Computed values

In3Ga2P2Sb3 (R3m)
functional: SevenNet-l3i5 (machine-learned potential)
elastic constant C44: 16.99 GPa
Poisson's ratio (Hill average): 0.296
Vickers hardness (empirical estimate): 2.729 GPa
longitudinal speed of sound in a polycrystal: 3.501 km/s
transverse speed of sound in a polycrystal: 1.884 km/s
elastic Debye temperature: 202.2 K

NbZr2Te2 (#139)
functional: vdW-DF2
formation energy: -0.5 eV per atom

Zn2SeTe (#156), under 1 GPa pressure
functional: LAK
calculated band gap: 1.3 eV
experiment: ZnSe0.5Te0.5 (alloy, F-43m) at ambient pressure: band gap 2.3 eV

As5P3 (P3m1), +3% uniaxial strain along [11-20]
functional: rVV10
volume: 25 Å³ per atom

AlB2-type VB2 (P6/mmm)
functional: HISS+SOC
calculated band gap: 0.0 eV
experiment: band gap 0 eV (a metal, no gap)

BaLiSeH (#129)
functional: r2SCAN meta-GGA
formation energy: -1.3 eV per atom

delta-GaSe (P63mc), +2% uniaxial strain along [11-20]
functional: rVV10
remark: without LO-TO splitting
highest zone-center phonon: 285 cm⁻¹
experiment: unstrained GaSe (ε, P-6m2): highest zone-centre phonon 307.8 cm⁻¹ (single crystal, 298 K, A1', highest Raman-active mode, Raman scattering)

SnTe (#166)
functional: optB88-vdW
remark: without LO-TO splitting
highest zone-center phonon: 160 cm⁻¹

Co5IrTa2 (#38)
functional: HISS
density of states within about 0.2 eV of the Fermi level: 0.289 states/eV per atom

W2TiCr3 (Amm2)
functional: DFT-LDA
density of states within about 0.2 eV of the Fermi level: 0.551 states/eV per atom

Pb3Ge5 (Amm2)
functional: r2SCAN meta-GGA
remark: without LO-TO splitting
highest zone-center phonon: 229 cm⁻¹

C15 NbCr2 (Fd-3m), +1.6% uniaxial strain along [001], other dimensions held
functional: PET-OMat-S (machine-learned potential)
remark: without LO-TO splitting
highest zone-center phonon: 376 cm⁻¹

scheelite-type VScO4 (#88), -2% equibiaxial strain in (110)
functional: r²SCAN+D3(BJ)-ATM
mean electronic relative permittivity: 5.633
long-wavelength refractive index (mean over directions): 2.373

Ni2PdVGe2 (#99), under 10 GPa pressure
functional: r2SCAN meta-GGA
volume: 13 Å³ per atom

BiIn2AgI6 (#146)
functional: AM05
calculated smallest direct gap: 1.331 eV

MnFr2I2Cl4 (#139), -1% equibiaxial strain in (001)
functional: DFT (PBEsol)
volume: 32 Å³ per atom

In2CdGeO6 (#148)
functional: DFT (PBEsol)
formation energy: -1.5 eV per atom

vacancy-ordered double perovskite SnRb2Br6 (#225), ε_biax = +2.25% in the (001) plane, all other strains zero
functional: rSCAN
calculated band gap: 1.7 eV

SnSrS2 (#123)
functional: HSE06 hybrid DFT
calculated smallest direct gap: 0.323 eV
hole mass (harmonic mean over directions): 0.061 m_e
shear modulus (Hill average): 31.02 GPa
Young's modulus (Hill average): 78.36 GPa
elastic constant C11: 98.12 GPa
elastic constant C12: 47.45 GPa

inverse Heusler Fe2CoSi (F-43m)
functional: PET-OMat-S (machine-learned potential)
formation energy: -0.4 eV per atom

HgCd3Se4 (#160)
functional: Stillinger-Weber (force field)
volume: 28 Å³ per atom

RbKH2F4 (#97)
functional: mBJ
calculated smallest direct gap: 11.34 eV

VNbTa4N6 (#174)
functional: MACE-MPA-0 (machine-learned potential)
volume: 11 Å³ per atom

GaO (#139)
functional: MS2
calculated band gap: 1.8 eV